First-principles data

C6H4ClNO [P21] / r²SCAN+D3(BJ) / cell volume per atom 11.5 Å^3/atom
K$_{2}$Li$_{2}$HfSe$_{4}$ [C2/m] / r²SCAN / cell volume per atom 24.2 Å^3/atom
Eu$_{2}$MgZnAl$_{6}$ [C222], -1.5% (100) biaxial strain / GGA-PBEsol / cell volume per atom 20.3 Å^3/atom
TiNbRh6Tl4 [Cmmm] / HSE / cell volume per atom 16.9 Å^3/atom
Ca$_{2}$PbCl$_{6}$ [P$\bar{3}$1m], -1.5% (0001) biaxial strain / r²SCAN+D3(BJ) / cell volume per atom 28.3 Å^3/atom
beta-NbRu / PET-OMat-S (machine-learned potential) / cell volume per atom 16.1 Å^3/atom [experiment: volume 16.14 Å³/atom (diffraction)]
BaCaSr$_{2}$Zn$_{2}$Bi$_{4}$ [Cm] / r²SCAN / cell volume per atom 34.1 Å^3/atom
Ti$_{3}$Si$_{4}$C$_{7}$ [R3m], P = 4.5 GPa / PET-OMat-S (machine-learned potential) / cell volume per atom 11.4 Å^3/atom
Ba$_{2}$MnO$_{4}$ [I4/mmm] / GGA-PBEsol / cell volume per atom 14.1 Å^3/atom
Zr$_{3}$Pd$_{3}$Al$_{2}$Ga [Amm2] / MACE-MPA-0 (machine-learned potential) (remark: doubtful: it relaxed to a cell whose proportions differ from the given one's by over 8%) / cell volume per atom 17.9 Å^3/atom
theta-aluminium oxide, +2.4% [100] uniaxial strain / HSE / cell volume per atom 9.5 Å^3/atom [experiment: unstrained Al2O3 (C2/m): volume 9.37 Å³/atom (diffraction)]
Hf3TaSiGe [Ama2] / r²SCAN / cell volume per atom 18.1 Å^3/atom
BaMgIn$_{3}$ [I$\bar{4}$m2], -0.75% [100] uniaxial strain / GGA-PBEsol / cell volume per atom 28.2 Å^3/atom
LaCoPtSi2 [P4/nmm] / GGA-PBEsol / cell volume per atom 16.8 Å^3/atom
Ca$_{2}$MgPt$_{4}$Ge$_{3}$ [P$\bar{4}$m2], -1% (110) biaxial strain / GGA-PBEsol / cell volume per atom 18.7 Å^3/atom
ScZrTaO$_{6}$ [P$\bar{3}$1c] / r²SCAN / cell volume per atom 12.2 Å^3/atom